Computed values

Co2PF in No. 166 by PET-OMAD-S (machine-learned potential) -> bulk modulus K 184 GPa
AgAlW2O8 in No. 13 by r2SCAN+rVV10 (remark: doubtful: it includes the strain energy of another functional's geometry) -> ΔHf -2.29 eV/atom
hcp niobium by LDA -> mean density of states in a window of roughly ±0.2 eV centred on EF 1.318 states/eV per atom
CdZnTe2 in Pmn21, -1% biaxial strain in the (001) plane by PBE+D3 -> volume 30.9 Å^3/atom
In3P2As in No. 156, (0001) in-plane biaxial strain of -1.5% by PBEsol -> E_strain 5.028 meV per atom, average in-plane stress (σxx + σyy)/2 (tensile > 0) -2.061 GPa
InAlTe2 in No. 166 by SevenNet-l3i5 (machine-learned potential) -> G_VRH 13.69 GPa, modulus of elasticity (Hill average) 35.97 GPa, C11 54.71 GPa, C12 18.96 GPa, C13 25.66 GPa, C33 40.30 GPa
Fe2CoNi in No. 10 by PBE -> volume 11.4 Å^3/atom
nitinol (TiNi) in No. 187, lattice fixed to that of TiCu by WC -> mean density of states in a window of roughly ±0.2 eV centred on EF 1.730 states/eV per atom, average vF 2.307 10⁵ m/s, highest spin magnetic moment among all atomic sites 0.000 μ_B
TaNbN2 in No. 25 by PBE -> lowest ω_opt(Γ) (< 0 if imaginary) 202.5 cm-1
magnesium orthostannate (Mg2SnO4) in No. 164 by rigid-ion Morse (force field) -> volume 12.4 Å^3/atom
La2ScAlS6 in P4/mmm by r2SCAN -> hole effective mass (harmonic mean over directions) 0.500 mₑ
Cr2ZrO5 in No. 63 by PBE+U -> ΔHf -2.88 eV/atom
PbZnH4 in No. 123 by SCAN -> mean density of states in a window of roughly ±0.2 eV centred on EF 0.142 states/eV per atom
GeS in Fm-3m by r2SCAN+rVV10 -> ΔHf -0.24 eV/atom; vs experimental value: GeS (Pnma): formation enthalpy -69 kJ/mol (298 K)
PdFe in No. 166 by SCAN -> mean density of states in a window of roughly ±0.2 eV centred on EF 0.798 states/eV per atom, average vF 4.205 10⁵ m/s, electron spin polarization in an energy window around EF -67.73 %, highest spin magnetic moment among all atomic sites 3.094 μ_B; vs experimental value: PdFe (CuAuI type, P4/mmm): ordered moment 2.85 μB (for Fe)
AuCuIn2Sn4 in No. 164, (10-10) in-plane biaxial strain of -2.4% by PET-OMat-S (machine-learned potential) -> E_strain 3.019 meV per atom, average in-plane stress (σxx + σyy)/2 (tensile > 0) -0.697 GPa
omega-phase titanium by SevenNet-l3i5 (machine-learned potential) -> volume 17.0 Å^3/atom; vs experimental value: Ti (P63/mmc): volume 17.66 Å³/atom (diffraction)
SrBaTi2O6 in P4/mmm, -2% biaxial strain in the (001) plane by PBEsol -> lattice parameter along the a axis 3.853 angstrom, unit-cell edge length c 7.966 angstrom, crystallographic density Dx 5.851 g/cc, nearest-neighbor distance averaged over all atoms 2.099 angstrom, shortest Ba–neighbor distance in the first coordination shell 2.724 angstrom, distance from barium to the furthest atom in its first coordination sphere 2.815 angstrom
Sn3SeO6 in No. 2 by HSE06@PBE -> calculated minimum direct band gap 2.887 eV
CuIn2 in No. 38, at 1.5 GPa by LDA -> mean density of states in a window of roughly ±0.2 eV centred on EF 0.379 states/eV per atom
L12 Ag3Au by LDA (remark: without LO-TO splitting) -> highest optical phonon frequency at Γ 188 cm-1
Ba2SrTi3O9 in P4mm, -1.6% biaxial strain in the (001) plane by rigid-ion Morse (force field) (remark: doubtful) -> volume 12.4 Å^3/atom
Pd4Se in No. 114, (001) in-plane biaxial strain of +0.5% by r2SCAN -> mean density of states in a window of roughly ±0.2 eV centred on EF 0.466 states/eV per atom, E_strain 0.321 meV per atom, average in-plane stress (σxx + σyy)/2 (tensile > 0) 0.689 GPa
Rb2SnO2 in No. 19 by r2SCAN -> lowest ω_opt(Γ) (< 0 if imaginary) 31.42 cm-1
Rb2PtS2 in No. 71, (001) in-plane biaxial strain of -1.5% by HSE06@PBE -> calculated minimum direct band gap 3.018 eV
RuAuAg2 in No. 25 by PBEsol -> ΔHf 0.35 eV/atom
sodium germanate (Na2GeO3) in No. 36, at 10 GPa by PET-MAD-S 1.6+D3(BJ) (machine-learned potential) -> volume 11.9 Å^3/atom; vs experimental value: Na2GeO3 (Cmc21) at ambient pressure: volume 13.78 Å³/atom (diffraction)
aluminum tantalate (AlTaO4) in No. 115 by PBE (remark: doubtful) -> CBM effective mass 0.79 mₑ
HfTiB4 in No. 191, uniaxial strain ε = +3.6% along [0001] by PBEsol (remark: without LO-TO splitting) -> highest optical phonon frequency at Γ 886 cm-1
TlAlPAs in No. 156 by PBEsol (remark: without LO-TO splitting) -> highest optical phonon frequency at Γ 371 cm-1
hafnium titanate (HfTiO4) in No. 115 by PBE -> lattice parameter along the a axis 3.501 angstrom, unit-cell edge length c 5.234 angstrom, crystallographic density Dx 7.515 g/cc, nearest-neighbor distance averaged over all atoms 1.985 angstrom, shortest Hf–neighbor distance in the first coordination shell 2.009 angstrom, distance from hafnium to the furthest atom in its first coordination sphere 2.009 angstrom; vs experimental value: HfTiO4 (Pbcn): density 7.21 g/cm³
β-manganese dioxide in No. 136 by SevenNet-0 (machine-learned potential) -> volume 9.7 Å^3/atom; vs experimental value: volume 9.26 Å³/atom (diffraction)